Task: estimate the GGA-PBEsol result for FeCo7 (space group No. 187) (-0.8% (0001) biaxial strain).
Answer: density of states within about 0.2 eV of the Fermi energy 0.962 states/eV per atom, spin polarization near the Fermi level -57.39 %, maximum atom-resolved spin moment 2.345 μB and avg. in-plane stress (+ = tension) -4.470 GPa

Task: estimate the GGA-PBEsol result for ScGaB2N4 (space group No. 38).
Answer: theoretical electronic band gap 1.89 eV

Task: estimate the PW91 result for BaGa2ZrO6 (space group No. 123).
Answer: theoretical electronic band gap 1.58 eV

Q: What does PW91 give for HfTi3Si4 (space group No. 6) (Pm site ordering, fraction of unlike pairs = 30%) (remark: doubtful: it includes the strain energy of another functional's geometry)?
A: The ΔEf is -0.75 eV atom⁻¹.

Q: What does AM05 give for FeMn2SnO6 (space group R3) (remark: not the ground state)?
A: The density of states within about 0.2 eV of the Fermi energy is 0.750 states/eV per atom, the spin polarization near the Fermi level is -64.98 % and the maximum atom-resolved spin moment is 4.358 μB.

In experiments on unstrained MgO (Fm-3m), the band gap is 7.7 eV (approximate).
Q: What does GGA-PBEsol give for B4 magnesium monoxide (under +2.25% shear between [1-100] and [11-20])?
A: The theoretical electronic band gap is 3.37 eV.

Task: estimate the CHGNet 0.3.0 (machine-learned potential) result for Nb3WO8 (space group No. 65) (+1.5% (100) biaxial strain) (remark: doubtful: it relaxed to a cell whose proportions differ from the given one's by over 8%).
Answer: volume per atom 12.7 Å³ per atom

In the lab, CuAlCl4 (P-42c) shows an optical gap of 4.3 eV (powder, diffuse reflectance edge).
Task: estimate the PBE+D4+U result for CuAlCl4 (cuprous aluminum chloride) (space group No. 65).
Answer: theoretical electronic band gap 1.88 eV

Task: estimate the GW (G0W0 from LDA) result for antifluorite diberyllium carbide.
Answer: theoretical electronic band gap 2.09 eV

In experiments on CrSi (P213), a = 4.629 Å (cubic B20, X-ray diffraction) and the density is 5.43 g/cm³ (pycnometry).
Task: estimate the GGA-PBE result for B20 chromium monosilicide.
Answer: unit-cell parameter a 4.595 Å, mass density 5.481 g/cm^3, average nearest-neighbor distance ⟨dNN⟩ 2.312 Å and closest interatomic contact involving chromium 2.312 Å

Q: What does GGA-PBE give for Ti2InC (space group No. 194)?
A: The volume per atom is 15.2 Å³ per atom.

Q: What does DFT-LDA give for K5AuPSb (space group No. 186) (in the K5AuPAs lattice)?
A: The average nearest-neighbor distance ⟨dNN⟩ is 2.904 Å and the mean first-shell distance at the Sb site is 2.636 Å.

Task: estimate the PET-OMAD-S (machine-learned potential) result for CdHgSe2 (space group P3m1).
Answer: volume per atom 28.5 Å³ per atom

Task: estimate the GGA-PBE result for Cd7S6Se (space group No. 160) (-1.5% (0001) biaxial strain, out-of-plane dimension fixed).
Answer: CBM effective mass 0.11 m_e

Task: estimate the PBE+D3(BJ) result for tetradymite-type Sb2SeTe2 (space group R-3m) (-0.75% biaxial strain in the (0001) plane).
Answer: strain energy 0.862 meV/atom and avg. in-plane stress (+ = tension) -0.608 GPa

Task: estimate the PET-MAD-S 1.6 (machine-learned potential) result for HgZn (space group P4/mmm) (remark: without LO-TO splitting).
Answer: highest Γ-point phonon frequency 103 cm^-1

As measured, KCl (rock salt, Fm-3m) at ambient pressure has a band gap of 8.7 eV (mostly low-temperature values).
Task: estimate the GW (G0W0 from LDA) result for KCl (space group Fm-3m) (at 3 GPa).
Answer: theoretical lowest direct bandgap 8.100 eV

Q: What does r²SCAN give for K2MnF5 (potassium pentafluoromanganate(III)) (space group No. 12)?
A: The net magnetization is 0.50 μB per atom.

Task: estimate the PBE+D3(BJ) result for MoW3S8 (space group No. 25).
Answer: volume per atom 17.4 Å³ per atom

Task: estimate the GGA-PBEsol result for GaTa (space group P63/mmc).
Answer: mass density 9.679 g/cm^3, average nearest-neighbor distance ⟨dNN⟩ 2.548 Å, unit-cell parameter a 4.415 Å, unit-cell edge length c 5.095 Å and mean distance d_avg of the 4 nearest atoms from the Ta site 2.548 Å

Q: What does DFT-LDA give for NiAl (space group R-3m)?
A: The density of states within about 0.2 eV of the Fermi energy is 0.373 states/eV per atom and the average electron speed at the Fermi level is 6.683 10⁵ m/s.

Task: estimate the GGA-PBEsol result for TaNbC2 (space group No. 8) (-1% [001] uniaxial strain).
Answer: unit-cell parameter a 16.35 Å, b-axis lattice constant 3.150 Å, unit-cell edge length c 5.387 Å, mass density 11.32 g/cm^3, average nearest-neighbor distance ⟨dNN⟩ 2.207 Å and minimum first-shell distance around C 2.200 Å

Q: What does GGA-PBEsol give for Al5BN6 (space group No. 146) (+1% (0001) biaxial strain, out-of-plane dimension fixed)?
A: The average nearest-neighbor distance ⟨dNN⟩ is 1.771 Å, the minimum first-shell distance around Al is 1.840 Å and the largest Al–ligand distance in the first coordination shell is 1.958 Å.

Q: What does GGA-PBE give for PtPb4 (space group No. 125)?
A: The density of states within about 0.2 eV of the Fermi energy is 0.532 states/eV per atom.